Calculated properties

Ge2SbAuTe5 in P3m1 by DFT (r2SCAN) → electronic DOS in a window of about ±0.2 eV centered on the Fermi energy 0.529 states/eV per atom
monoclinic ordered NiGe₀.₅Si₀.₅ in P2₁, (001)-plane biaxial strain: +0.5% by DFT (PBEsol) → a-axis length 4.604 Å, unit-cell parameter b 4.550 Å, c-axis lattice parameter 4.568 Å, ρ_calc 7.572 g/cc, mean nearest-neighbor separation 2.367 Å, min. Si–1NN distance 2.339 Å
tetragonal ordered Cd₀.₂₅Hg₀.₇₅Br₂ in P4̄2m, (001)-plane biaxial strain: +1% by PBE+D3(BJ) → strain perpendicular to the (001) plane -1.639 %
Cu3Au-type TaIr₃ by r2SCAN+rVV10 → average volume per atom 14.7 Å^3/atom [experimental value: volume = 14.67 Å³/atom (diffraction)]
monoclinic GeSi₅ in C2/m, uniaxially strained by -4.5% along [010] by Tersoff (force field) → average volume per atom 20.0 Å^3/atom
monoclinic WNbVSi₆ in P2, uniaxially strained by -0.8% along [001] by DFT (PBE) → maximum distance from Nb to its first-shell neighbors 2.725 Å, average strain perpendicular to the loading direction 0.138 %
monoclinic MnNiV₂O₇ in C2 by DFT (PBE) (remark: not the ground state) → magnetic moment 0.64 μB per atom
orthorhombic ordered ZnS₀.₂₅Se₀.₇₅ in Pmm2 by rev-vdW-DF2 → maximum distance from Se to its first-shell neighbors 2.626 Å